Calculated properties

Experiment gives Sb2O5 (C2/c) a formation enthalpy of -971.9 kJ/mol (298 K, Barin thermochemical tables). Within SevenNet-0 (machine-learned potential), diantimony pentoxide (Sb2O5) (#63) is found to have a formation energy of -1.26 eV atom⁻¹.
Within MACE-MPA-0 (machine-learned potential), NbTi3O8 (#12) is found to have a formation energy of -3.04 eV atom⁻¹.
GaAl4As5 (#44) was studied in PBE (remark: doubtful: it includes the strain energy of another functional's geometry), where its formation energy equals -0.45 eV atom⁻¹.
Within LDA+SOC, SnSSe (#156) (remark: doubtful: it includes the strain energy of another functional's geometry) is found to have a formation energy of -0.42 eV atom⁻¹.
Within LDA, AlIn2GaP4 (#111) is found to have a formation energy of -0.36 eV atom⁻¹.
Within PBEsol, Ta4Nb2O15 (Cm) is found to have a formation energy of -2.82 eV atom⁻¹.
Within MACE-MPA-0 (machine-learned potential), PdCu7 (Pmmm) is found to have a formation energy of -0.04 eV atom⁻¹.
As measured, InSe (phase not stated) has a formation enthalpy of -118 kJ/mol (powder, 298.15 K, uncertainty 13 kJ/mol, auxiliary data not documented, oxygen combustion calorimetry). Within PBEsol+D3(BJ), indium(II) selenide (InSe) (#58) (remark: doubtful: it includes the strain energy of another functional's geometry) is found to have a formation energy of -0.45 eV atom⁻¹.